DFT results

lonsdaleite Ge; HSE06; calculated minimum direct energy gap 0.39 eV; calculated band gap including spin-orbit coupling 0.28 eV
Bi(OH)2F [Pmmn]; HSE06; calculated minimum direct energy gap 3.51 eV
Li3In17N18 [Pm, #6]; HSE06; calculated minimum direct energy gap 0.85 eV
Ba2AsF [Pnma, #62]; HSE06+D3; calculated minimum direct energy gap 1.53 eV; calculated band gap including spin-orbit coupling 1.52 eV; density 4.56 g/cm³; E_hull (compound itself excluded from the hull) 88 meV atom⁻¹
Tl2YSb4O12Cl [Cm, #8]; HSE06; calculated minimum direct energy gap 1.28 eV
LaNbO4 [I4_1/a, #88]; r2SCAN; calculated minimum direct energy gap 4.76 eV [measured: LaNbO4 (monoclinic fergusonite, C2/c): band gap = 4.35 eV (powder, UV-vis diffuse reflectance)]
cubic double perovskite Ba2MgWO6; HSE06; calculated minimum direct energy gap 4.39 eV; calculated band gap including spin-orbit coupling 4.32 eV
TeO2 [P4_12_12, #92]; HSE06; calculated minimum direct energy gap 3.53 eV [measured: TeO2 (alpha-TeO2 (paratellurite), P41212): smallest direct gap = 3.79 eV (powder, diffuse reflectance spectroscopy)]
Ga4Sb3S4 [C2, #5], spin polarization neglected; r²SCAN+D4; calculated minimum direct energy gap 1.16 eV
MgGe4Se5 [R-3m, #166]; HSE06; calculated minimum direct energy gap 0.55 eV; calculated band gap including spin-orbit coupling 0.52 eV
MgTiTeO6 [P321, #150]; HSE06; calculated minimum direct energy gap 4.29 eV; calculated band gap including spin-orbit coupling 4.18 eV
LuP2O2N3 [P2_1/c, #14]; HSEsol; calculated minimum direct energy gap 5.60 eV; density 5.92 g/cm³; E_hull (compound itself excluded from the hull) -39 meV atom⁻¹